DFT results

TaNbBi2 (Pc) / DFT (PBEsol) / formation energy per atom 0.37 eV atom⁻¹
LiAgCl2 (I41/amd) / DFT-LDA / formation energy per atom -1.25 eV atom⁻¹
K2Na3Ag3Se4 (Cm), +1% biaxial strain in the (001) plane / DFT (PBE) / m_e* 0.25 mₑ
Ba2ZrTiO6 (P4/mmm), started as P4/mmm / mBJ / calculated E_g 3.15 eV [experiment: Ba2ZrTiO6 (alloy, Pm-3m): band gap 3.3 eV (diffuse reflectance)]
Sr3RuFeO7 (I4mm) / PBE+U / lattice parameter a 3.909 Å / c 21.26 Å
Cd3Hg3S4Se2 (Cm), +0.8% uniaxial strain along [100] / SevenNet-0 (machine-learned potential) / strain-induced change in total energy 0.214 meV atom⁻¹ / uniaxial tensile stress (negative in compression) 0.310 GPa
Ga5AlPAs5 (P3m1), +0.5% uniaxial strain along [1-100] / SevenNet-0 (machine-learned potential) / strain-induced change in total energy 0.138 meV atom⁻¹ / uniaxial tensile stress (negative in compression) 0.381 GPa
SnPb (Fm-3m) / DFT (PBE) / incompressibility 41 GPa
Cu4Ag2GaSn (Amm2), -1% biaxial strain in the (010) plane / DFT (PBEsol) / volume per atom 14.5 Å³/atom
Mo2NbCN2 (Pm) / DFT (PBEsol) / volume per atom 10.9 Å³/atom
lutetium niobate (Cmmm) / r2SCAN meta-GGA / formation energy per atom -3.34 eV atom⁻¹
Pd6AlBi (P4/mmm), -0.5% uniaxial strain along [001] / r2SCAN meta-GGA (remark: doubtful) / density of electronic states g(E) within roughly 0.2 eV on either side of the Fermi level 0.270 states/eV per atom
Zr3Si3Sb8 (P-6) / HSE06 hybrid DFT / calculated E_g 0.00 eV
La2YLuO6 (Pm), -3% uniaxial strain along [001] / DFT (PBE) / longest La bond length in the first coordination shell 2.811 Å / mean transverse normal strain 2.056 %
GeSi3 (P3m1) / GFN1-xTB (tight binding) / volume per atom 22.6 Å³/atom
C11b molybdenum disilicide, -1% biaxial strain in the (110) plane / CHGNet 0.3.0 (machine-learned potential) / volume per atom 13.5 Å³/atom [experiment: unstrained MoSi2 (I4/mmm): volume 13.42 Å³/atom (diffraction)]
perovskite cesium cadmium fluoride / DFT (PBE) (remark: without LO-TO splitting) / top zone-centre optical mode 334 cm⁻¹
BN (P-6m2), +4.5% biaxial strain in the (0001) plane / GFN1-xTB (tight binding) / calculated minimum direct band gap 3.625 eV [experiment: BN (hexagonal (layered), P63/mmc): smallest direct gap 6.42 eV (film, 300 K, photocurrent excitation spectroscopy)]
Co3Cr4O6F6 (I-43m) / r2SCAN meta-GGA / maximum site-projected spin moment 3.020 μB
ThRh2 (P63/mmc), at 4.5 GPa / DFT (PBEsol) / lowest zone-center optical phonon frequency (negative if imaginary) 66.94 cm⁻¹
Ti3MoN2 (Imm2), -1% biaxial strain in the (001) plane / DFT (PBE) / density of electronic states g(E) within roughly 0.2 eV on either side of the Fermi level 0.680 states/eV per atom / strain-induced change in total energy 3.355 meV atom⁻¹ / average in-plane stress (tensile positive) -4.524 GPa
HfCo2 (Fd-3m), at 9 GPa / r2SCAN meta-GGA / density of electronic states g(E) within roughly 0.2 eV on either side of the Fermi level 1.240 states/eV per atom
FeCoO4, sheet, +3% biaxial strain in its plane / DFT (PBEsol) (remark: doubtful) / shortest center-to-vertex distance in the O coordination polyhedron 1.860 Å
HfTiTa2Nb2C6 (P3m1), +2.4% uniaxial strain along [0001] / PET-OMat-S (machine-learned potential) / strain-induced change in total energy 7.503 meV atom⁻¹ / uniaxial tensile stress (negative in compression) 8.912 GPa